First-principles data

Formula, Symmetry, System, experiment, Method, Result
rhombohedral rubidium dibromoiodide, No. 166, lattice fixed to that of CsIBr2, -, r2SCAN, lowest zone-centre optic mode frequency (negative when imaginary) 28.10 1/cm; mean high-frequency relative permittivity 3.355; long-wavelength refractive index n∞ averaged over polarisation directions 1.832; ne − no 0.593
tetragonal intermetallic Ag2ZnCd, No. 119, -, -, PBEsol, lowest zone-centre optic mode frequency (negative when imaginary) 72.34 1/cm
tetragonal cesium sodium niobium selenide (Cs2NaNbSe4), No. 121, -, -, PBEsol, lowest zone-centre optic mode frequency (negative when imaginary) 32.98 1/cm; mean high-frequency relative permittivity 4.691; long-wavelength refractive index n∞ averaged over polarisation directions 2.166
trigonal ruthenium antimonide (Ru3Sb2), No. 164, -, -, PBEsol, lowest zone-centre optic mode frequency (negative when imaginary) 96.56 1/cm
tetragonal SrCa2NSb, No. 123, -, -, PBEsol, lowest zone-centre optic mode frequency (negative when imaginary) 72.25 1/cm
rhombohedral copper gallium tungsten oxide (CuGaW2O6), No. 146, +1.6% (0001) biaxial strain, -, r2SCAN, lowest zone-centre optic mode frequency (negative when imaginary) -266.5 1/cm
tetragonal mercury magnesium sulfide (HgMg4S5), No. 119, -, -, HSE06, lowest zone-centre optic mode frequency (negative when imaginary) 37.86 1/cm
trigonal BaMgPH, No. 156, -, -, PET-OMat-S (machine-learned potential), lowest zone-centre optic mode frequency (negative when imaginary) 115.5 1/cm
tetragonal SNF, No. 114, under 1 GPa, -, rVV10, lowest zone-centre optic mode frequency (negative when imaginary) 54.62 1/cm
B2 LiPd, -, +1% (111) biaxial strain, -, r2SCAN, lowest zone-centre optic mode frequency (negative when imaginary) 362.5 1/cm
rhombohedral MoGeO2, No. 166, uniaxial [11-20] strain of -1%, -, HSE06, lowest zone-centre optic mode frequency (negative when imaginary) 81.96 1/cm
anti-CdI2-type dititanium oxide, -, -, -, HSE06, lowest zone-centre optic mode frequency (negative when imaginary) 180.3 1/cm
tetragonal AgCuHgSiSe4, No. 82, -, -, PBEsol, lowest zone-centre optic mode frequency (negative when imaginary) 24.81 1/cm
trigonal calcium indium aluminum germanide (CaInAlGe2), No. 156, -, -, MACE-MPA-0 (machine-learned potential), lowest zone-centre optic mode frequency (negative when imaginary) 66.77 1/cm
tetragonal intermetallic Ir2PtNi, No. 119, -0.75% (001) biaxial strain, -, PBEsol, lowest zone-centre optic mode frequency (negative when imaginary) 141.6 1/cm
orthorhombic Ga5AlP4Sb2, No. 25, "+1.5% equibiaxial strain in (001), other strain components zero", -, r2SCAN, lowest zone-centre optic mode frequency (negative when imaginary) 54.98 1/cm
CaF2, Fm-3m, +3.38% shear strain between [110] and [001], "unstrained CaF2 (fluorite, Fm-3m): electronic permittivity = 2.05 (300 K, FT-IR reflectivity and transmittance with Lorentz fit); unstrained CaF2 (fluorspar, Fm-3m): refractive index = 1.434 (at 589 nm)", PBEsol, lowest zone-centre optic mode frequency (negative when imaginary) 232.7 1/cm; mean high-frequency relative permittivity 2.324; long-wavelength refractive index n∞ averaged over polarisation directions 1.525
cubic cobalt aluminum antimonide (CoAlSb), No. 216, -, -, LDA, lowest zone-centre optic mode frequency (negative when imaginary) 226.2 1/cm
trigonal GaInAsBi, No. 156, -, -, r2SCAN, lowest zone-centre optic mode frequency (negative when imaginary) 20.47 1/cm
tetragonal intermetallic Y3Cu2Al, No. 123, -, -, SevenNet-l3i5 (machine-learned potential), lowest zone-centre optic mode frequency (negative when imaginary) 53.43 1/cm
cubic zinc lead oxide (Zn2PbO4), No. 227, -, -, MACE-MPA-0 (machine-learned potential), lowest zone-centre optic mode frequency (negative when imaginary) 94.64 1/cm
cubic cesium sodium aluminum hydride (Cs2NaAlH6), No. 225, -, -, r²SCAN+D3(BJ), lowest zone-centre optic mode frequency (negative when imaginary) 83.17 1/cm; mean high-frequency relative permittivity 3.455; long-wavelength refractive index n∞ averaged over polarisation directions 1.859; ne − no 0.000
hexagonal rubidium aluminum silicide (RbAlSi), No. 187, -, -, AM05, lowest zone-centre optic mode frequency (negative when imaginary) 81.65 1/cm
triclinic BeZnI3Br, No. 1, -, -, rVV10, lowest zone-centre optic mode frequency (negative when imaginary) 44.02 1/cm